alpha-Ti was studied in revTPSS, where its average volume per atom equals 17 Å³/atom. Experimentally, Ti (P63/mmc) has a volume of 17.66 Å³/atom (diffraction). EuBF₄Cl [Pmn2₁] was studied in PBE+U, where its magnetic moment per atom equals 1.0 Bohr magnetons per atom. MnRu₆Al [P4/mmm] was studied in DFT-PBEsol, where its density of states within about 0.2 eV of the Fermi energy equals 1.163 states/eV per atom, its spin polarisation in the vicinity of the Fermi level equals 3.75 % and its largest local spin magnetic moment μ_spin equals 1.525 μB. cubic ZrO2 [Fm-3m] (at 2 GPa) was studied in DFT-PBEsol (remark: without LO-TO splitting), where its maximum zone-center phonon frequency (no LO-TO splitting) equals 573 1/cm. When ZrO2 (monoclinic, P21/c) at ambient pressure is measured, the highest zone-centre phonon is 753 cm⁻¹ (powder, Raman spectroscopy). BiFeO₃ [R3m] (under 12 GPa pressure) was studied in DFT-PBEsol, where its cell length a equals 5.289 Å, its c equals 6.592 Å, its D_calc equals 9.760 g cm⁻³, its mean nearest-neighbor separation equals 1.956 Å, its minimum first-shell coordination distance d_min of Bi equals 2.315 Å and its maximum first-shell Bi–neighbour separation r_max equals 2.315 Å. When BiFeO3 (R3c) at ambient pressure is measured, the density is 8.38 g/cm³ (bulk). Pt4S3Se4Te [Pm] (-1% biaxial strain in the (001) plane) was studied in rev-vdW-DF2, where its E(ε) − E(0) equals 1.293 meV/atom and its half-trace of the in-plane stress tensor (compression negative) equals -0.918 GPa. Within EAM (force field), TiCu [P6̄m2] (remark: doubtful: it relaxed to a cell whose proportions differ from the given one's by over 8%) is found to have a G_Hill of 33.44 GPa, a Hill Young's modulus EH of 89.95 GPa, an elastic tensor component C11 of 137.1 GPa, an elastic tensor component C12 of 93.71 GPa, an elastic tensor component C13 of 55.80 GPa and an elastic tensor component C33 of 184.6 GPa. As measured, TiCu (amorphous) has a Young's modulus of 98.1 GPa. Ce2BiO2 [I4/mmm] (+1.5% biaxial strain in the (100) plane) was studied in DFT-PBE, where its magnetic moment per atom equals 0.4 Bohr magnetons per atom.